Simulation summary

With GGA-PBE, we obtain for LuB6 in Pm-3m a bulk elastic modulus of 172 GPa.
Calculations on tetragonal BaWSb2 in No. 139 with revTPSS (remark: doubtful: it includes the strain energy of another functional's geometry) yield a ΔHf of -0.3 eV per atom.
With GGA-PBE, we obtain for Li5PS4Cl2 in Amm2 a ΔHf of -1.2 eV per atom.
Calculations on trigonal Ru3Co2Ni in No. 164 with r²SCAN (remark: doubtful: it includes the strain energy of another functional's geometry) yield a ΔHf of 0.3 eV per atom.
Calculations on trigonal Al3PAs2 in No. 156 with GGA-PBE yield a bulk elastic modulus of 72 GPa.
Calculations on a sheet of Hf3S4Se2 with PBE0@PBE yield a computed minimum direct band gap of 2.698 eV.
Calculations on zinc-blende hafnium(IV) carbide with GGA-PBEsol yield a V/N of 16 Å³/atom.
With PBEsol+D3, we obtain for a sheet of In2Te3 (remark: doubtful) a directionally averaged hole effective mass (harmonic mean) of 0.305 m0.
Calculations on orthorhombic Cd3TeS2 in No. 36 (+2.4% uniaxial strain along [100]) with r²SCAN yield a strain energy Es of 2.056 meV/atom and a uniaxial stress σ (positive in tension) of 1.039 GPa.
With GGA-PBEsol, we obtain for monoclinic AlScO3 in No. 12 (remark: doubtful) a directionally averaged hole effective mass (harmonic mean) of 2.181 m0.
Calculations on Ba2OTe in R-3m with r²SCAN yield a directionally averaged hole effective mass (harmonic mean) of 0.520 m0.
Calculations on GaBP2 in R3m (-1.6% biaxial strain in the (0001) plane) with PET-OMat-S (machine-learned potential) yield a V/N of 16 Å³/atom.
Calculations on AlBN2 in Amm2 (at 3 GPa) with GLLB-SC yield a directionally averaged hole effective mass (harmonic mean) of 1.064 m0.
With GGA-PBEsol, we obtain for orthorhombic RuW2NbO8 in No. 65 (+1.5% uniaxial strain along [001]) a longest O bond length in the first coordination shell of 2.080 Å and a strain averaged over the two transverse directions of -0.448 %.
Calculations on LaMgSi in I41md with MACE-MPA-0 (machine-learned potential) yield a ΔHf of -0.5 eV per atom.
Calculations on Cs2GeCl3I3 in R3m (+0.75% uniaxial strain along [0001]) with GGA-PBEsol yield a strain averaged over the two transverse directions of -0.114 %.
With optB88-vdW, we obtain for monoclinic PtPdTe4 in No. 12 a computed electronic band gap of 0.0 eV.
Calculations on tetragonal Mg2CdFeO4 in No. 123 with GGA-PBEsol yield a ΔHf of -1.3 eV per atom.
Calculations on tetragonal PbSn4Se5 in No. 139 (-0.8% biaxial strain in the (001) plane) with optB88-vdW yield a V/N of 29 Å³/atom.
With r²SCAN+D3(BJ), we obtain for orthorhombic ScHO2 in No. 36 (at 2 GPa) (remark: doubtful) a conduction-band effective mass of 1.69 m0.
With GGA-PBEsol, we obtain for tetragonal Zn2TaNb3Ge4Sb2 in No. 107 a ρ of 8.681 g/cc, an average distance from each atom to its closest neighbor of 2.694 Å, a lattice parameter a of 5.103 Å, a lattice constant c of 16.52 Å and a ⟨d⟩ from the Zn site to its 17 NNs of 3.261 Å.
Calculations on monoclinic CdHgCl4 in No. 12 with BLYP+D3 yield a V/N of 25 Å³/atom.
With r²SCAN, we obtain for orthorhombic WGe in No. 51 (remark: doubtful: it includes the strain energy of another functional's geometry) a ΔHf of 0.5 eV per atom.
With r²SCAN, we obtain for B3 silver monobromide (+1.5% biaxial strain in the (001) plane, other dimensions held) a conduction-band effective mass of 0.25 m0. In the lab, unstrained AgBr (phase not stated) shows an electron mass of 0.288 m_e (4.2 K).
With LDA, we obtain for Sr3SnTi2O9 in P-3m1 a directionally averaged hole effective mass (harmonic mean) of 1.076 m0.
With PBEsol+D3, we obtain for Al5P2As3 in R3m a directionally averaged hole effective mass (harmonic mean) of 0.301 m0.
With GGA-PBEsol, we obtain for tetragonal NaLiBr2 in No. 123 a ρ of 3.391 g/cc, an average distance from each atom to its closest neighbor of 2.852 Å, a lattice parameter a of 4.036 Å, a lattice constant c of 5.705 Å and a ⟨d⟩ from the Br site to its 6 NNs of 2.853 Å.
Calculations on rhombohedral Bi2Te2S in No. 160 with PBE+D3(BJ) yield a lattice parameter a of 4.265 Å, a lattice constant c of 29.08 Å, a ρ of 7.669 g/cc and an average distance from each atom to its closest neighbor of 2.971 Å. In the lab, Bi2Te2S (tetradymite, R-3m) shows a density of 7.3 g/cm³.
Calculations on rutile tungsten(IV) oxide in No. 136 (+1.6% biaxial strain in the (001) plane) with PET-MAD-S 1.6 (machine-learned potential) yield a V/N of 11 Å³/atom. When unstrained WO2 (P21/c) is measured, the volume is 11.09 Å³/atom (diffraction).
Calculations on Zn2Cl3Br in P3m1 with PBE+D3(BJ) yield a ΔHf of -1.1 eV per atom.
Calculations on tetragonal KBiGe2O6 in No. 121 (on the lattice of KBiHf2O6) with r²SCAN yield an average distance from each atom to its closest neighbor of 2.180 Å and a ⟨d⟩ from the Ge site to its 6 NNs of 2.062 Å.
Calculations on TiSiO4 in Cmmm (on the lattice of HfSiO4) with PBE0 yield a computed minimum direct band gap of 3.220 eV.